How well do first-principles methods describe δ-CsPbI3 (Pnma)?

Volume
- experiment: 44.39 Å³/atom (293 K, diffraction)
- experiment: 47.46 Å³/atom (295 K, diffraction)
- experiment: 44.51 Å³/atom (295 K, diffraction)
- calculated, rev-vdW-DF2: 44.6 Å³/atom
- calculated, GGA-PBEsol: 43.81 Å³/atom
- calculated, r2SCANh: 46.37 Å³/atom
- calculated, r2SCAN-L: 46.23 Å³/atom
- calculated, HSE06: 47.1 Å³/atom
- calculated, PBE0: 47.3 Å³/atom
- calculated, MS2: 46.15 Å³/atom
- calculated, AM05: 47 Å³/atom
- calculated, LAK: 47.68 Å³/atom
- calculated, r²SCAN: 46.59 Å³/atom
- calculated, GGA-PBE: 48.47 Å³/atom
- calculated, LDA: 40.98 Å³/atom
- calculated, MACE-MPA-0 (machine-learned potential): 48.65 Å³/atom
- calculated, BLYP: 53.94 Å³/atom

Formation energy
- experiment: -538.9 kJ/mol, or -1.117 eV/atom (formation enthalpy, solution calorimetry in DMSO)
- calculated, PET-MAD-S 1.6 (machine-learned potential): -1.363 eV/atom
- calculated, HSE06: -1.154 eV/atom
- calculated, HSE06+D3: -1.152 eV/atom
- calculated, PBE0: -1.166 eV/atom
- calculated, r2SCANh: -1.234 eV/atom
- calculated, MACE-MPA-0 (machine-learned potential): -1.2 eV/atom
- calculated, GGA-PBE: -1.052 eV/atom
- calculated, LDA: -1.018 eV/atom
- calculated, GGA-PBEsol: -1.208 eV/atom
- calculated, HSEsol: -1.129 eV/atom
- calculated, BLYP: -1.109 eV/atom
- calculated, B3LYP: -1.21 eV/atom
- calculated, r2SCAN+rVV10: -1.196 eV/atom
- calculated, r²SCAN: -1.214 eV/atom

Bulk modulus
- experiment: 14 GPa (powder, synchrotron XRD in a diamond anvil cell)
- experiment: 27.7 GPa (orthorhombic Pnma, 298 K, synchrotron XRD)
- calculated, r2SCAN+rVV10: 15.9 GPa